Simulation summary

Crystal; Space group; Theory; Remark; Volume [Å³/atom]; expt.
rhombohedral Li7O6Sb; R3, rhombohedral; PBEsol; -; 9.2; volume = 9.05 Å³/atom (diffraction)
tetragonal uranium diarsenide; P4/nmm, tetragonal; HISS; doubtful; 22.2; volume = 21.15 Å³/atom (diffraction)